r²SCAN+rVV10 run on monoclinic ordered W₀.₅Mo₀.₅SSe (space group Pm, #6), 2D form, 1-layer finished: calculated Eg (direct) = 1.729 eV [measured: W0.5Mo0.5SSe (alloy, P63/mmc): optical gap = 1.74 eV (nanostructure, UV-Vis absorbance)]
DFT-r2SCAN run on rhombohedral ordered Hg₀.₅Zn₀.₅S (space group R3m, #160), point defect Oᵢ×, periodic cell with 28 atoms finished: calculated width of the largest electronic gap close to EF = 0.864 eV, calculated E_LUMO − E_HOMO = 0.864 eV
DFT-r2SCAN run on TaTiC2 (space group P4/mmm), (110) surface, 8.8 Å film (remark: doubtful: it includes the strain energy of another functional's geometry) finished: surface energy = 1.65 J/m2
HSE06@PBE run on InGa3Se2S2 (space group P3m1), neutral S-on-In antisite, 32-atom cell (remark: doubtful) finished: calculated width of the largest electronic gap close to EF = 0.925 eV
DFT-r2SCAN run on rhombohedral Ga₇AsSb₆ (space group R3m, #160) finished: ΔEf = -0.25 eV/atom
PET-OMAD-S (machine-learned potential) run on tetragonal ordered TlIn₀.₇₅Ga₀.₂₅Se₂ (space group P4̄2m, #111) finished: shear sound speed (polycrystalline) = 1.354 km s⁻¹, Debye temperature from elastic constants = 150.5 K
DFT-PBE run on rhombohedral GaAlO₃ (space group R3̄, #148) (remark: doubtful: it includes the strain energy of another functional's geometry) finished: ΔEf = -2.38 eV/atom
RPBE run on BaSrZr2O6 (space group Fm-3m) (remark: doubtful: it includes the strain energy of another functional's geometry) finished: enthalpy of mixing ΔH_mix from the Pm3̄m end members BaZrO₃ and SrZrO₃ = 2.335 meV atom⁻¹
DFT-PBE run on orthorhombic ordered Cd₀.₄Hg₀.₆Se₀.₄Te₀.₆ (space group Imm2, #44) (remark: doubtful: it includes the strain energy of another functional's geometry) finished: ΔEf = -0.29 eV/atom
DFT-r2SCAN run on monoclinic Ge₂BiSbTe₅ (010) surface (space group Cm, #8), 12.1 Å thick film finished: surface energy = 0.13 J/m2
DFT (LDA) run on HfNbS4, neutral S vacancy (next to 2 Hf and 1 Nb) in a sheet, under +1% of biaxial strain in its plane, 36-atom cell (remark: doubtful) finished: work function φ = 5.65 eV
LAK run on alpha-GeTe (space group R3m), (11-20) surface, 10.4 Å film (remark: doubtful: it includes the strain energy of another functional's geometry) finished: surface energy = 0.27 J/m2
DFT-PBE run on ilmenite-type zinc metasilicate finished: calculated electronic band gap = 3.53 eV
DFT-PBE run on rhombohedral Zr₃N₂ (space group R3̄c, #167) finished: density of states N(E) averaged over approximately EF ± 0.4 eV = 0.467 states/eV per atom
DFT-PBEsol run on orthorhombic ditungsten carbide (space group Pbcn, #60) finished: atomic volume = 12.3 Å^3/atom
PBE0@PBE run on zinc-blende GaN (space group F-43m), (110) surface, 11.1 Å film finished: calculated Eg (direct) = 3.493 eV [measured: bulk GaN (zincblende, F-43m): band gap = 3.3 eV (extrapolated to 0 K)]
PBE+D3 run on tetragonal ordered Ge₀.₂₅Si₀.₇₅O₂ (space group P4̄, #81), point defect B_Si (site 1 of 2), 1 of 6 replaced finished: total spin moment per cell = 1 μ_B, largest on-site spin moment = 0.273 μ_B
DFT (LDA) run on cubic ordered CdTe₀.₂₅Se₀.₇₅ (space group P4̄3m, #215) finished: Hill shear modulus = 15.48 GPa, aggregate Young's modulus Y (VRH) = 42.42 GPa, enthalpy of mixing ΔH_mix from the F4̄3m end members CdTe and CdSe = 11.07 meV atom⁻¹, VRH Poisson's ratio = 0.370, speed of sound (longitudinal, polycrystalline) = 3.571 km s⁻¹, shear sound speed (polycrystalline) = 1.622 km s⁻¹
DFT-PBEsol run on trigonal Ru₂Ir (space group P3̄m1, #164) finished: a = 2.675 angstrom, c lattice constant = 6.572 angstrom, density ρ = 16.08 g/cm^3, ⟨dNN⟩ = 2.641 angstrom, shortest interatomic contact = 2.624 angstrom
DFT-PBEsol run on rhombohedral ordered In₀.₄Ga₀.₂Al₀.₄As (space group R3m, #160) finished: atomic volume = 24.9 Å^3/atom
rVV10 run on r-boron nitride (space group R3m, #160), 2D form, N = 2 layers (remark: doubtful) finished: electron band mass = 0.93 m_0
DFT (LDA) run on tetragonal diiron boride (101) surface (space group I4/mcm, #140), 4.8 Å thick film (remark: doubtful: it includes the strain energy of another functional's geometry) finished: surface energy = 3.40 J/m2
WC run on MgSiO3 (space group C2/m), (100) surface, 5.2 Å film (remark: doubtful: it includes the strain energy of another functional's geometry) finished: surface energy = 1.31 J/m2
DFT-PBEsol run on tetragonal cadmium (001) surface (space group I4/mmm, #139), 7.2 Å thick film finished: density of states N(E) averaged over approximately EF ± 0.2 eV = 0.445 states/eV per atom
DFT (LDA) run on orthorhombic TiIrO₄ (100) surface (space group Cmmm, #65), 9.5 Å thick film finished: ⟨dNN⟩ = 1.905 angstrom, film thickness (nucleus to nucleus) = 8.706 angstrom, shortest interatomic contact = 1.829 angstrom
DFT-PBEsol run on monoclinic Tl₂BiSbSe₄ (010) surface (space group C2/m, #12), 6.3 Å thick film finished: surface energy = 0.53 J/m2
MACE-MPA-0 (machine-learned potential) run on rhombohedral ordered LaGa₀.₅Al₀.₅O₃ (112̄0) surface (space group R3̄, #148), 10.8 Å thick film finished: surface energy = 1.03 J/m2
DFT (LDA) run on orthorhombic CrCoCu (110) surface (space group Imm2, #44), 10.1 Å thick film (remark: doubtful: it includes the strain energy of another functional's geometry) finished: surface energy = 2.67 J/m2
optB88-vdW run on monoclinic SbNbSe₄ (space group P2/m, #10), 2D form, 1-layer finished: density of states N(E) averaged over approximately EF ± 0.2 eV = 0.199 states/eV per atom
rigid-ion Morse (force field) run on monoclinic SnGeSi₄O₁₂ (space group C2, #5) finished: shear sound speed (polycrystalline) = 2.711 km s⁻¹, Debye temperature from elastic constants = 366.9 K
DFT-PBEsol run on trigonal In₂GaP₃ (space group P3m1, #156), point defect Pᵢ×, 24-atom simulation cell, with respect to the elemental phases finished: E_f = 2.52 eV
PBEsol+D3 run on B2 potassium iodide (110) surface, 15.4 Å thick film finished: VBM depth below vacuum = 5.07 eV [measured: KI (Fm-3m): ionisation energy = 7.19 eV (photoelectric threshold)]